[r2SCAN+rVV10] LaCs₃Br₆ (C2/c): crystal density = 4.11 g cm⁻³
[r2SCAN] Hf2TiPd4As4 (Pm): ρλ figure of merit along the worst transport axis = 248 ×10⁻¹⁶ Ω m²
[r2SCAN] Al₅CuS₈ (F-43m): average Bader volume per Cu atom = 13.9 Å³, average Bader volume per Al atom = 4.8 Å³, average Bader volume per S atom = 26.1 Å³
[r2SCAN] IrBaO₂ (Cmcm): ΔH_f = -1.76 eV/atom
[r2SCAN+rVV10] SbOF₃ (Immm): electron occupation of the 2p subshell per fluorine atom = 5.6, mean energy of the filled fluorine 2p states measured from the valence band edge = -3.17 eV
[r2SCAN+rVV10] Ag₄Rb₃Br₉ (R-3m): shortest Ag–Br distance = 2.69 Å, shortest Rb–Br distance = 3.46 Å
[r2SCAN] InZnMn₄C₂ (P-6m2): electron occupation of the 5p subshell per indium atom = 2.4, occupied In 5p band center relative to the Fermi level = -4.23 eV, electron occupation of the 2p subshell per carbon atom = 3.4, occupied C 2p band center relative to the Fermi level = -5.29 eV
[r2SCAN] Ga₅Pt₂Sr (Immm): imaginary part of the interband dielectric function at 0.5 eV = 29, imaginary part of the interband dielectric function at 0.75 eV = 34, imaginary part of the interband dielectric function at 1 eV = 35, imaginary part of the interband dielectric function at 1.25 eV = 33, imaginary part of the interband dielectric function at 1.5 eV = 33, imaginary part of the interband dielectric function at 2 eV = 23
[r2SCAN+U+rVV10] CsNiI3 (P63/mmc): average Bader volume per Cs atom = 39.4 Å³, average Bader volume per Ni atom = 12.4 Å³, average Bader volume per I atom = 44.4 Å³
[r2SCAN] AlPdZr (P6₃/mmc): average Bader volume per Zr atom = 14.9 Å³, average Bader volume per Pd atom = 24.8 Å³, average Bader volume per Al atom = 11.8 Å³
[r2SCAN] mottramite (PbCuVO₅H): cell volume per atom = 11.9 Å^3/atom; vs measured: volume 12.01 Å³/atom (diffraction)
[r2SCAN] Zr₂AsP (P6₃/mmc): g(E_F) = 0.27 per eV per atom
[r2SCAN] La2Mg16Bi (R3m): 5d-projected local density of states at the Fermi level per eV per lanthanum atom = 1.11, 4f-projected local density of states at the Fermi level per eV per lanthanum atom = 0.13, 6s-projected local density of states at the Fermi level per eV per bismuth atom = 0.032, 6p-projected local density of states at the Fermi level per eV per bismuth atom = 0.22
[r2SCAN] Cr₂Rb₂O₇ (C2/c): C46 = -2.7 GPa
[r2SCAN+rVV10 shifted to the HSE06 gap] C₁₅H₁₀ClFO₃S (P-1): long-wavelength index of refraction = 1.81, ε_∞ = 3.29, refractive index at 589 nm = 1.87, optical birefringence (λ → ∞) = 0.283, birefringence at a wavelength of 589 nm = 0.322, constringence = 20
[r2SCAN+rVV10] ThReI (R-3m): 6d-projected local density of states at the Fermi level per eV per thorium atom = 0.60, 5f-projected local density of states at the Fermi level per eV per thorium atom = 0.18, 5d-projected local density of states at the Fermi level per eV per rhenium atom = 0.50, 5p-projected local density of states at the Fermi level per eV per iodine atom = 0.064